Simulation summary

## GaAlSb2 [R3m, rhombohedral], neutral vacancy on the Ga sublattice, 28 atoms per supercell
PBEsol results
mean outward shift of the defect site's first shell of neighbours: -0.334 Å
largest shift of a host atom: 0.339 Å

## Ca3Cu8 [Im-3m, cubic]
PBEsol+D3(BJ) results
calculated gap between filled and empty levels: 0.000 eV

## CdMg2ZnO4 [Pm, monoclinic]
PBEsol results
hole mass (harmonic mean over directions): 1.027 m_e
shear modulus (Hill average): 35.23 GPa
Young's modulus (Hill average): 96.34 GPa
highest zone-centre vibration of the computed cell: 587.5 cm⁻¹
energy of mixing from CdZn3O4 and CdMg3O4 in the Pm structure: -2.623 meV/atom
Poisson's ratio (Hill average): 0.367

## AlIn5P2As3Sb [P1], neutral P vacancy (next to 1 Al and 3 In), 36-atom cell, from the pure elements
PET-OMat-S (machine-learned potential) results
formation energy: 2.48 eV

## ZrSiC2 [Pmc21, orthorhombic], (010)-oriented surface, 18.7-Å-thick slab
PBEsol results
calculated band gap: 0.00 eV

## cubic ZnTe
PET-OMat-S (machine-learned potential) results
longitudinal speed of sound in a polycrystal: 3.494 km/s
transverse speed of sound in a polycrystal: 1.867 km/s
elastic Debye temperature: 200.9 K
measured: longitudinal speed of sound 3.8 km/s (298 K), Debye temperature 220 K (from elastic constants, from measured elastic constants)

## 2H-TaS2, 2D slab, 2-layer stack
r2SCAN results
work function: 6.09 eV
measured: TaS2 (P63/mmc): work function 5.6 eV

## Y2Sc2AlInN6 [Cm, monoclinic]
PET-OMat-S (machine-learned potential) results
volume: 12.5 Å³/atom

## ScGaIn2O6 [R3, rhombohedral]
r2SCAN results
formation energy: -2.37 eV/atom

## MnO, (110) film, about 9 Å thick
PBE results
remark: not the ground state
density of states within about 0.2 eV of the Fermi level: 0.573 states/eV per atom
spin polarisation near the Fermi level: 19.29 %
largest spin moment on one atom: 4.357 μB

## 4H-SnS2 [P63mc, hexagonal]
LDA results
calculated band gap: 0.87 eV
measured: band gap 2.22 eV (4-layer polytype, optical absorption)

## Ge3Si3N8 [R3, rhombohedral], O atom occupying a N lattice site (next to 2 Ge and 1 Si), 1 in every 16 substituted
LAK results
net spin moment of the cell: 1 μB
largest spin moment on one atom: 0.362 μB

## Fe5Co2Ni3 [P4/mmm, tetragonal]
PET-OMat-S (machine-learned potential) results
formation energy: -0.02 eV/atom

## willemite-II Si3N4, O atom occupying a N lattice site, doped with 12.5% oxygen
PBEsol results
lattice constant a: 6.489 Å
mean distance from the doped site to its 3 nearest neighbours: 1.813 Å
change in volume per atom: 1.458 %

## ScGaN2 [R-3m], O substituting for N, 1 in 14
LDA results
lattice constant a: 3.072 Å
lattice constant c: 14.74 Å
mean distance from the doped site to its 6 nearest neighbours: 2.221 Å
change in volume per atom: 0.012 %

## α-SnO [P4/nmm, tetragonal], 2D slab, 4-layer stack
LDA results
calculated band gap: 0.33 eV
measured: SnO (P4/nmm): optical gap 4.2 eV (nanostructure, 1 layer, electron energy-loss onset)